Within r²SCAN+rVV10, tetragonal HfPt<sub>2</sub> [I4/mmm, no. 139] is found to have a theoretical electronic band gap of 0.00 eV.

Within HSE06, C2H8N6NiS2 [P21/c] (at 2 GPa) is found to have a theoretical electronic band gap of 3.25 eV.

Within HSE06, monoclinic TlH<sub>2</sub>N [P2<sub>1</sub>/m, no. 11] (+0.5% biaxial strain in the (001) plane) is found to have a theoretical electronic band gap of 1.38 eV.

tetragonal MnFe<sub>2</sub>Cd [P4/mmm, no. 123] was studied in HSE06, where its theoretical electronic band gap equals 0.00 eV.

orthorhombic Sc<sub>4</sub>P<sub>2</sub>SbAsO<sub>16</sub> [Immm, no. 71] (-2.4% uniaxial strain along [010]) was studied in PBEsol, where its theoretical electronic band gap equals 0.77 eV.

tetragonal Ta<sub>2</sub>O<sub>5</sub> [I4/mmm, no. 139] was studied in LDA, where its theoretical electronic band gap equals 1.56 eV. When Ta2O5 (phase not stated) is measured, the band gap is 4.0 eV (n-type).

cubic LaYMn<sub>2</sub>Al<sub>6</sub> [Fm-3m, no. 225] was studied in WC, where its theoretical electronic band gap equals 0.00 eV.

Within HSE06, tetragonal Hf<sub>8</sub>Cr [I4/mmm, no. 139] (on the lattice of Nb8Cr) is found to have a theoretical electronic band gap of 0.00 eV.

Within LDA, ScNi4Zn [F-43m] (+1.5% biaxial strain in the (001) plane) is found to have a theoretical electronic band gap of 0.00 eV.

Within HSE06, hexagonal BaAl<sub>2</sub>O<sub>4</sub> [P6<sub>3</sub>22, no. 182] is found to have a theoretical electronic band gap of 5.61 eV. When BaAl2O4 (P63) is measured, the band gap is 5.8 eV (approximate).

monoclinic SnPt<sub>3</sub>S<sub>8</sub> [C2/m, no. 12] (+2.4% biaxial strain in the (100) plane) was studied in PBE0, where its theoretical electronic band gap equals 1.77 eV.

Within HSE12s, tetragonal BaAg<sub>2</sub>SnSe<sub>4</sub> [I-42m, no. 121] is found to have a theoretical electronic band gap of 0.77 eV. In experiments on BaAg2SnSe4 (orthorhombic, I222), the band gap is 1.42 eV.

Within BEEF-vdW, monoclinic PtCuZn<sub>4</sub> [C2/m, no. 12] is found to have a theoretical electronic band gap of 0.00 eV.

Within PBEsol+SOC, MnRu3Al2 [P4/mmm] (remark: not the ground state) is found to have a theoretical electronic band gap of 0.00 eV.

trigonal TiRuBr<sub>6</sub> [P-31m, no. 162] (+1% biaxial strain in the (0001) plane, other dimensions held) was studied in rev-vdW-DF2, where its theoretical electronic band gap equals 0.61 eV.

Within r²SCAN+D3(BJ), orthorhombic WMoS<sub>4</sub> [Pmmn, no. 59] is found to have a theoretical electronic band gap of 1.02 eV. In the lab, WMoS4 (alloy, P63/mmc) shows a band gap of 1.4 eV (photoluminescence at ambient conditions).